First-principles data

Task: estimate the HISS result for chalcopyrite CuGaSe2 in I-42d (+1% biaxial strain in the (100) plane, other dimensions held) (remark: without LO-TO splitting).
Answer: highest zone-center phonon 251 cm-1
In experiments on unstrained CuGaSe2 (chalcopyrite, I-42d), the highest zone-centre phonon is 273 cm⁻¹ (single crystal, E mode, Raman).

Q: What does DFT (r2SCAN) give for HgSc₂Se₂Te₂ in C2 (on the lattice of HgGa2Se2Te2) (remark: without LO-TO splitting)?
A: The highest zone-center phonon is 306 cm-1.

Q: What does DFT (r2SCAN) give for Ti₂Al in P6̄2m (remark: without LO-TO splitting)?
A: The highest zone-center phonon is 382 cm-1.

Task: estimate the BEEF-vdW result for Nb₂MoZn in P4/mmm (-1.5% uniaxial strain along [110]) (remark: without LO-TO splitting).
Answer: highest zone-center phonon 246 cm-1

Task: estimate the PET-OMAD-S (machine-learned potential) result for Al₂Se₃ in Imm2 (remark: without LO-TO splitting).
Answer: highest zone-center phonon 410 cm-1

Task: estimate the PET-OMat-S (machine-learned potential) result for Cu₃Ni₃Sn₂ in Fmmm (+3% biaxial strain in the (100) plane, other dimensions held) (remark: without LO-TO splitting).
Answer: highest zone-center phonon 212 cm-1

Task: estimate the DFT (r2SCAN) result for La₂Zn₂AsSbO₂ in P4mm (remark: without LO-TO splitting).
Answer: highest zone-center phonon 409 cm-1

Task: estimate the LDA+SOC result for C₃IN in P2₁/m (at 1.5 GPa) (remark: without LO-TO splitting).
Answer: highest zone-center phonon 2258 cm-1

Task: estimate the PET-MAD-S 1.6 (machine-learned potential) result for CaYAgZn in F4̄3m (remark: without LO-TO splitting).
Answer: highest zone-center phonon 194 cm-1

Task: estimate the MACE-MPA-0 (machine-learned potential) result for Hf₃Ru₂Au in P4/mmm (remark: without LO-TO splitting).
Answer: highest zone-center phonon 169 cm-1

Task: estimate the DFT (PBEsol) result for pyrite-type SiO₂ in Pa3̄ (remark: without LO-TO splitting).
Answer: highest zone-center phonon 806 cm-1
In experiments on SiO2 (P42/mnm), the highest zone-centre phonon is 966.2 cm⁻¹ (Raman).

Task: estimate the PET-MAD-S 1.6+D3(BJ) (machine-learned potential) result for SbSe2S3F in P1 (on the lattice of AsSe2S3F) (remark: without LO-TO splitting).
Answer: highest zone-center phonon 459 cm-1

Q: What does HSE03 give for Mo₂Zn in P3̄m1 (remark: without LO-TO splitting)?
A: The highest zone-center phonon is 235 cm-1.

Task: estimate the DFT (PBEsol) result for Ti6C in P-31m (on the lattice of Ti6N) (remark: without LO-TO splitting).
Answer: highest zone-center phonon 629 cm-1

Q: What does MACE-MPA-0 (machine-learned potential) give for MoCu₄ in R3̄m (on the lattice of MoPd4) (remark: without LO-TO splitting)?
A: The highest zone-center phonon is 147 cm-1.

Task: estimate the DFT (PBEsol) result for InAlO₃ in R3m (+1.5% uniaxial strain along [11-20]) (remark: without LO-TO splitting).
Answer: highest zone-center phonon 647 cm-1

Task: estimate the PET-OMAD-S (machine-learned potential) result for MgZr₃N in Pmmm (-1.2% uniaxial strain along [100]) (remark: without LO-TO splitting).
Answer: highest zone-center phonon 589 cm-1

Q: What does DFT (PBEsol) give for LaScTa2O8 in C2 (-3% biaxial strain in the (100) plane) (remark: without LO-TO splitting)?
A: The highest zone-center phonon is 815 cm-1.

Q: What does PET-OMat-S (machine-learned potential) give for TaCr₂Mn in F4̄3m (+2.4% biaxial strain in the (111) plane) (remark: without LO-TO splitting)?
A: The highest zone-center phonon is 273 cm-1.

Q: What does PET-MAD-S 1.6 (machine-learned potential) give for In₂Al₂PSb₃ in P3m1 (remark: without LO-TO splitting)?
A: The highest zone-center phonon is 404 cm-1.

Task: estimate the DFT (r2SCAN) result for BaSr2CaO4 in Cmmm (-0.8% biaxial strain in the (001) plane) (remark: without LO-TO splitting).
Answer: highest zone-center phonon 441 cm-1

Q: What does PET-OMat-S (machine-learned potential) give for Y3SeP2 in Immm (remark: without LO-TO splitting)?
A: The highest zone-center phonon is 294 cm-1.

Q: What does HISS give for Re₂CoAl₃ in P4/mmm (remark: without LO-TO splitting)?
A: The highest zone-center phonon is 401 cm-1.

Task: estimate the DFT (PBEsol) result for Sn₅Si₃ in Pm (remark: without LO-TO splitting).
Answer: highest zone-center phonon 338 cm-1